First-principles data

Formula	Space group	Case	Functional	Result	expt.
Sr2BiNbO6	No. 25	-	rVV10	density 5.554 g/cm^3; average nearest-neighbor distance ⟨d_NN⟩ 2.112 Å; unit-cell edge length a 4.024 Å; lattice parameter b 7.823 Å; length of lattice vector c 5.444 Å; mean distance d_avg of the 6 nearest atoms from the Sr site 2.705 Å	-
HfSnN2F2	No. 115	-	DFT-PBEsol	density 8.556 g/cm^3; average nearest-neighbor distance ⟨d_NN⟩ 2.119 Å; unit-cell edge length a 3.629 Å; length of lattice vector c 5.354 Å; mean distance d_avg of the 8 nearest atoms from the Sn site 2.315 Å	-
Ga2O3	C2/c	-	DFT-PBEsol	density 4.787 g/cm^3; average nearest-neighbor distance ⟨d_NN⟩ 1.862 Å; unit-cell edge length a 9.260 Å; lattice parameter b 5.889 Å; length of lattice vector c 5.424 Å; conventional unit cell angle β 118.4 deg	Ga2O3 (α (corundum type), R-3c): density = 6.4762 g/cm³ (297 K, X-ray density)
AlAg	Pm-3m	-	DFT-PBEsol	density 6.914 g/cm^3; average nearest-neighbor distance ⟨d_NN⟩ 2.760 Å; unit-cell edge length a 3.188 Å; mean distance d_avg of the 8 nearest atoms from the Ag site 2.760 Å	-
Hf3ZrO8	No. 111	-	DFT-PBEsol	density 9.609 g/cm^3; average nearest-neighbor distance ⟨d_NN⟩ 2.057 Å	-
In2GeSnO7	Cm	-	DFT-PBEsol	density 5.823 g/cm^3; average nearest-neighbor distance ⟨d_NN⟩ 1.892 Å; unit-cell edge length a 6.647 Å; lattice parameter b 8.962 Å; length of lattice vector c 5.194 Å; conventional unit cell angle β 100.8 deg	-
tetragonal tungstic oxide	No. 130	-	DFT-PBE	density 6.756 g/cm^3; average nearest-neighbor distance ⟨d_NN⟩ 1.829 Å; unit-cell edge length a 5.338 Å; length of lattice vector c 7.999 Å; shortest interatomic distance involving W 1.751 Å	a = 5.288, c = 7.863 Å (diffraction); WO3 (P21/c): density = 7.16 g/cm³ (crystalline, approximate)
L12 Ni3Fe	No. 221	+0.5% uniaxial deformation along [001]	DFT (LDA)	density 9.372 g/cm^3; average nearest-neighbor distance ⟨d_NN⟩ 2.435 Å; shortest Ni–neighbor distance in the first coordination shell 2.435 Å; maximum distance from Ni to its first-shell neighbors 2.443 Å; ⟨ε_⊥⟩ -0.174 %	-